{"formula": "wurtzite InN", "sg": "P63mc", "case": "+1% biaxial strain in the (0001) plane", "xc": "GFN1-xTB (tight binding)", "volume [A^3/atom]": 17.6, "observed": "unstrained InN (P63mc): volume = 15.39 Å³/atom (diffraction)"}
{"formula": "BaH2Cu3V2O10", "sg": "C2/m", "case": "+2% biaxial strain in the (010) plane", "xc": "PET-MAD-S 1.6 (machine-learned potential)", "volume [A^3/atom]": 11.9, "observed": "unstrained BaH2Cu3V2O10 (C2/m): volume = 11.64 Å³/atom (diffraction)"}
{"formula": "hexagonal MoReS4", "sg": "P-6m2, hexagonal", "case": "external pressure of 8 GPa", "xc": "PBE+D3(BJ)", "volume [A^3/atom]": 15.4}
{"formula": "HfPdCo2Si4", "sg": "Pm", "case": "at 8 GPa", "xc": "GGA-PBEsol", "volume [A^3/atom]": 12.8}
{"formula": "PdGe", "sg": "P213", "xc": "GGA-PBEsol", "volume [A^3/atom]": 15.5, "observed": "PdGe (Pnma): volume = 15.75 Å³/atom (diffraction)"}
{"formula": "SnSi4C5", "sg": "R3m", "case": "at 6 GPa", "xc": "GGA-PBE", "volume [A^3/atom]": 11.3}
{"formula": "trigonal SnPtS2Se2", "sg": "P3m1, trigonal", "case": "-1.2% [1-100] uniaxial strain", "xc": "PBE+D3(BJ)", "volume [A^3/atom]": 21.8}
{"formula": "orthorhombic AgCuAu2Sn2", "sg": "Immm, orthorhombic", "xc": "PBE+D3(BJ)", "volume [A^3/atom]": 19.2}
{"formula": "TaMo3S6Se2", "sg": "Pm", "case": "-2% biaxial strain in the (001) plane", "xc": "PBE+D3(BJ)", "volume [A^3/atom]": 17.6}
{"formula": "orthorhombic ordered Ge0.25Si0.75C", "sg": "Amm2, orthorhombic", "xc": "GFN1-xTB (tight binding)", "volume [A^3/atom]": 11.5}
{"formula": "orthorhombic ordered In0.5Ga0.5P0.5Sb0.5", "sg": "Pmm2, orthorhombic", "case": "biaxial ε∥ = -1.6%, (001) plane", "xc": "GGA-PBE", "volume [A^3/atom]": 27.6}
{"formula": "cubic ordered Rb0.5Li0.5TaO3", "sg": "Fm-3m, cubic", "case": "external pressure of 10 GPa", "xc": "GGA-PBEsol", "volume [A^3/atom]": 12.1}